DFT results

LDA run on orthorhombic zirconium titanate (space group #18) finished: theoretical energy gap = 2.62 eV; vs measured: ZrTiO4 (alloy, Pbcn): band gap = 3.65 eV (diffuse reflectance at room temperature)
PET-MAD-S 1.6 (machine-learned potential) run on hexagonal BaHfO9Si3 (space group #188) finished: mean atomic volume = 14.2 A^3/atom; vs measured: volume = 14.20 Å³/atom (diffraction)
RPBE run on trigonal SeTeZn2 (space group #156) (remark: without LO-TO splitting) finished: top zone-centre optical mode = 187 cm⁻¹
PBE+D3(BJ) run on orthorhombic Ba2Br2O (space group #65) finished: theoretical energy gap = 2.93 eV
PBE+D3(BJ) run on MoSTe (space group P3m1), +1% biaxial strain in the (0001) plane, other dimensions held finished: avg. NN distance rNN = 2.546 Å, shortest S–X distance (X in the first shell) = 2.422 Å, distance from sulfur to the furthest atom in its first coordination sphere = 2.447 Å
HSE06 run on ZrTiSeS3O2, sheet (remark: doubtful) finished: electron affinity (EA) = 4.15 eV
r²SCAN run on HfSiO4 (space group P2), -2.25% uniaxial strain along [010] finished: a = 5.758 Å, cell length b = 6.017 Å, length of lattice vector c = 9.547 Å, density = 4.077 g/cm3, avg. NN distance rNN = 1.700 Å, shortest Si–X distance (X in the first shell) = 1.614 Å; vs measured: unstrained HfSiO4 (phase not stated): density = 6.97 g/cm³
PBE+D3(BJ) run on cubic B4P3Sb (space group #215), (110) biaxial strain, ε∥ = +3%, ε⊥ = 0 finished: theoretical lowest direct band-gap energy E_dir = 0.795 eV
PW91 run on B2 AuY (space group Pm-3m) finished: density of electronic states g(E) within roughly 0.2 eV on either side of the Fermi level = 0.608 states/eV per atom, ⟨vF⟩ = 6.089 10⁵ m/s
LDA run on trigonal S3Se4TeTl8 (space group #156), constrained to the In8TeS3Se4 lattice finished: density of electronic states g(E) within roughly 0.4 eV on either side of the Fermi level = 0.115 states/eV per atom
HSE06@PBE run on monoclinic Ge3N8Si3 (space group #5), biaxially strained by -1.5% in the (001) plane finished: theoretical lowest direct band-gap energy E_dir = 4.738 eV
SevenNet-0 (machine-learned potential) run on wurtzite indium phosphide finished: mean atomic volume = 26.3 A^3/atom; vs measured: InP (F-43m): volume = 25.41 Å³/atom (diffraction)
GW (G₀W₀@PBE) run on tetragonal GeSi5 (space group #119) finished: theoretical energy gap = 1.04 eV
PBEsol run on V2GeO (space group Cmmm), at 8 GPa finished: a = 4.917 Å, cell length b = 7.304 Å, length of lattice vector c = 2.581 Å, density = 6.827 g/cm3, avg. NN distance rNN = 2.091 Å, shortest Ge–X distance (X in the first shell) = 2.458 Å
PBE+U run on tetragonal BiFe2LiO4 (space group #129) finished: net spin moment = 0.00 μB/atom
PBE run on zinc-blende ZnS, biaxially strained by +1.2% in the (001) plane finished: lowest ω_opt(Γ) (< 0 if imaginary) = 255.1 cm⁻¹, mean clamped-ion dielectric constant = 5.937, directionally averaged long-wavelength refractive index = 2.437; vs measured: unstrained ZnS (F-43m): refractive index = 2.26 (infrared ATR crystal); unstrained ZnS (zincblende, F-43m): electronic permittivity = 5.14
PBEsol run on CsLaTe2 (space group R-3m) finished: θD from the mean sound velocity = 158.2 K
r²SCAN run on tetragonal LaNi2P2 (space group #139) (remark: doubtful: it includes the strain energy of another functional's geometry) finished: formation energy from the elements = -1.06 eV atom⁻¹
r²SCAN run on monoclinic Al5As3BN3 (space group #8), 3 GPa finished: mean atomic volume = 14.3 A^3/atom
PBE run on cubic AgCl6InK2 (space group #225) finished: mean atomic volume = 28.9 A^3/atom
PET-OMAD-S (machine-learned potential) run on titanium dioxide-B finished: mean atomic volume = 11.8 A^3/atom; vs measured: TiO2 (P42/mnm): volume = 10.41 Å³/atom (diffraction)
PBEsol run on As2Sb2Se3Te3, sheet finished: avg. NN distance rNN = 2.746 Å, vertical height h between the lowest and highest atoms = 7.032 Å, a = 3.976 Å, cell length b = 6.913 Å, mean bond length between the As site and its 6 nearest neighbours = 2.821 Å
PBEsol run on Sr3Fe2O5 (space group Immm), -0.5% biaxial strain in the (001) plane (remark: doubtful) finished: strain energy = 0.528 meV atom⁻¹
PBE run on Y3InGa3AlN8 (space group Pm) finished: shortest In–X distance (X in the first shell) = 2.135 Å, distance from indium to the furthest atom in its first coordination sphere = 2.193 Å
r²SCAN run on MnZnC2O6 (space group R-3) finished: mean atomic volume = 9.8 A^3/atom
PBE run on tetragonal GePt2Si (space group #123) finished: bulk modulus = 163 GPa
PBEsol run on rhombohedral AsBrCdHg (space group #160), -2.4% strain applied along the [0001] axis finished: mean atomic volume = 30.4 A^3/atom
LDA run on B1 strontium sulfide finished: mean atomic volume = 25.8 A^3/atom; vs measured: volume = 27.27 Å³/atom (diffraction)
SevenNet-0 (machine-learned potential) run on hexagonal GePtW (space group #189) finished: formation energy from the elements = 0.01 eV atom⁻¹
PBE+D2 run on trigonal PdSeTe (space group #156), (0001) biaxial strain, ε∥ = +3%, ε⊥ = 0 finished: theoretical energy gap = 0.00 eV
PBE run on rhombohedral Cd4Mg2Se7Zn (space group #160), +1% strain applied along the [0001] axis finished: theoretical lowest direct band-gap energy E_dir = 1.093 eV
LDA (VWN) run on orthorhombic BrCa2Cl5K2 (space group #65) finished: electron effective mass = 0.43 m_0